First-principles data

r2SCAN predicts that hexagonal close-packed Pd has a bulk modulus of 182 GPa. Experiment gives Pd (fcc, Fm-3m) a bulk modulus of 189 GPa.
r2SCAN+rVV10 predicts that Cu2ZnSnS4 [I-4, No. 82] has a bulk modulus of 81 GPa. Experiment gives it a bulk modulus of 74 GPa (ordered kesterite, 300 K, high-pressure powder XRD).